BiISe [Pnma] | HSE06, corrected for spin-orbit coupling (remark: it relaxed far from the starting structure) | formation energy: -0.4 eV per atom [experimental value: formation enthalpy = -27.2 kcal/mol (vapour pressure measurement)]
OsAl2 [I4/mmm] | vdW-DF3-opt2 | theoretical least direct gap: 1.20 eV
MoSi2-type Hf2Cu [I4/mmm] | B3LYP | volume: 19 Å³ per atom [experimental value: volume = 18.64 Å³/atom (diffraction)]
scheelite-type CaMoO<sub>4</sub> [I4<sub>1</sub>/a] | LDA (remark: the highest polar mode's) | TO phonon at Γ: 800 cm⁻¹
CdCl2-type Cl<sub>2</sub>Ni | B3LYP (remark: it relaxed far from the starting structure; of the electrons alone, at long wavelengths) | refractive index: 1.62 | birefringence: 0.375
defect chalcopyrite Ga<sub>2</sub>S<sub>4</sub>Zn | r2SCAN | theoretical band gap: 2.9 eV
TiS3 [P21/m] | PBEsol | volume: 18 Å³ per atom [experimental value: volume = 18.12 Å³/atom (293 K, diffraction)]
rocksalt CdO | r2SCAN+D4 | volume: 13 Å³ per atom [experimental value: volume = 12.95 Å³/atom (diffraction)]
EuMg2Sb2 [P-3m1] | PBEsol | lattice constant a: 4.669 Å | lattice constant c: 7.505 Å [experimental value: a = 4.653, c = 7.667 Å (trigonal CaAl2Si2-type, single crystal, 6.6 K, single-crystal neutron diffraction)]
Li2O [Fm-3m] | HSEsol | isotropic shear modulus: 77.9 GPa | isotropic Young's modulus: 182 GPa | isotropic Poisson's ratio: 0.168 | elastic constant C11: 226 GPa | elastic constant C12: 24.1 GPa | elastic constant C13: 24.1 GPa [experimental value: Young's modulus = 140 GPa (ceramic), C11 = 202 GPa (300 K, inelastic neutron scattering), C12 = 21.5 GPa (300 K, inelastic neutron scattering)]
CsCl-type AlFe | rVV10 | spin moment of Fe: 0.70 μB [experimental value: ordered moment = 0 μB (for Fe)]
Bi<sub>7</sub>F<sub>11</sub>O<sub>5</sub> [C2] | r2SCAN | lattice constant a: 13.547 Å | lattice constant b: 5.536 Å | lattice constant c: 9.178 Å | cell angle β: 95.73 degrees [experimental value: a = 13.524, b = 5.529, c = 9.189 Å (293 K, powder X-ray diffraction, on the paper's own axes)]
γ-CuTi-type AgTi | revPBE | lattice constant a: 2.942 Å | lattice constant c: 8.288 Å [experimental value: a = 4.11 Å (tP4)]
D03 Fe<sub>3</sub>Ga | OFR2 | spin moment of Fe: 2.42 μB [experimental value: ordered moment = 1.5 μB (for Fe, 298 K, site A)]
Ba2YInTe5 [Cmc21], on the r2SCAN+rVV10 structure | r2SCANh | theoretical least direct gap: 1.53 eV [experimental value: band gap = 1.36 eV (powder, diffuse reflectance)]
covellite CuS [P63/mmc] | vdW-DF3-opt2 | volume: 17 Å³ per atom [experimental value: volume = 16.82 Å³/atom (55 K, diffraction)]
HI<sub>3</sub>O<sub>9</sub>Sr [P2<sub>1</sub>/c] | HSE06 | theoretical least direct gap: 4.75 eV
monoclinic As<sub>2</sub>Zn | MS2 | volume: 23 Å³ per atom [experimental value: volume = 23.29 Å³/atom (diffraction)]
perovskite F<sub>3</sub>MnNa | OFR2 | volume: 12 Å³ per atom [experimental value: volume = 12.76 Å³/atom (diffraction)]
Ni<sub>31</sub>Si<sub>12</sub> [P321] | r2SCAN+rVV10 | isotropic shear modulus: 77.9 GPa | isotropic Young's modulus: 210 GPa | isotropic Poisson's ratio: 0.348 | elastic constant C11: 350 GPa | elastic constant C12: 187 GPa | elastic constant C13: 163 GPa [experimental value: Ni31Si12 (P321): Young's modulus = 177 GPa (average in polycrystalline thin film)]
alpha-Fe2O3 [R-3c] | HSE06 | theoretical least direct gap: 3.44 eV [experimental value: smallest direct gap = 2.58 eV (corundum, photoelectrochemical spectral response)]
Cu<sub>2</sub>RbS<sub>4</sub>V [Ama2], on the r2SCAN structure | r2SCANh | theoretical band gap: 2.0 eV [experimental value: band gap = 1.45 eV (optical measurement)]
rock-salt NaCl [Fm-3m] | optB86b-vdW | longitudinal speed of sound: 4.71 km/s | transverse speed of sound: 2.75 km/s | Debye temperature: 320 K [experimental value: longitudinal speed of sound = 4.51 km/s (halite), transverse speed of sound = 2630 m/s (halite), Debye temperature = 281 K (298 K, calorimetric, room temperature fit)]
BaSn2S5 [Pccn] | optB86b-vdW | formation energy: -0.9 eV per atom